Calculations on a neutral magnesium vacancy defect in hexagonal MgY<sub>2</sub>N [P6<sub>3</sub>/mmc, no. 194] (32-site supercell, all Δμ = 0 relative to the elemental phases) with DFT-PBEsol yield a defect formation enthalpy ΔH<sub>f</sub> of 1.32 eV.
Calculations on monoclinic SrB<sub>2</sub>S<sub>4</sub> [Cc, no. 9] with r2SCAN+D4 yield a computed maximum bandgap in the neighbourhood of the Fermi energy of 2.993 eV and a computed energy gap between occupied and unoccupied states of 2.993 eV.
Calculations on Al substituting for Be in SrBeF4 [P21/c] (1 in 8) with r2SCAN+D3(BJ)-ATM (remark: doubtful: it includes the strain energy of another functional's geometry) yield an energy of substitution of 2.74 eV.
Calculations on orthorhombic Zr<sub>2</sub>Ti<sub>3</sub>C<sub>4</sub>N [Immm, no. 71] with PET-OMat-S (machine-learned potential) yield a polycrystalline shear wave velocity of 5.259 km/s and a Debye temperature Θ<sub>D</sub> from the average sound velocity of 773.4 K.
Calculations on Sn substituting for V in VW2B2 [P4/mbm] (1 in 6) with SOGGA11 (remark: doubtful: it includes the strain energy of another functional's geometry) yield an energy of substitution of 4.03 eV.
With DFT-PBEsol, we obtain for tetragonal TbScGe [I4/mmm, no. 139] a net spin moment of 2.12 μB per atom.
With MACE-MPA-0 (machine-learned potential), we obtain for a rhombohedral La<sub>2</sub>CoAlO<sub>6</sub>(11-20) slab [R-3, no. 148] (5.4 Å slab) a surface energy σ of 0.75 J/m².
Experiment gives CuInS2 (I-42d) a volume of 21.20 Å³/atom (diffraction). Calculations on CuAu-ordered CuInS<sub>2</sub> with optPBE-vdW yield a volume per atom of 22.2 A^3/atom.